Q: What does a hybrid's calculation of manganese's light (HSE06 ΔSCF on r2SCAN+U's structure, scaled to measurement) give for CaF8LiNaZr (I-4, #82)?
A: The photon energy of Mn(II) emission is 2.61 eV.

Task: estimate the a hybrid's calculation of manganese's light (HSE06 ΔSCF on r2SCAN+U's structure, scaled to measurement) result for CaGa4O8Zn (F-43m, #216).
Answer: photon energy of Mn(II) emission 2.45 eV

Q: What does a hybrid's calculation of manganese's light (HSE06 ΔSCF on r2SCAN+U's structure, scaled to measurement) give for Be2CaCdF8 (I-4, #82) (ion: Mn2+, site: Ca)?
A: The photon energy of Mn(II) emission is 2.6 eV.

Task: estimate the a hybrid's calculation of manganese's light (HSE06 ΔSCF on r2SCAN+U's structure, scaled to measurement) result for As2O9Sr5 (P1, #1) (ion: Mn2+).
Answer: photon energy of Mn(II) emission 1.91 eV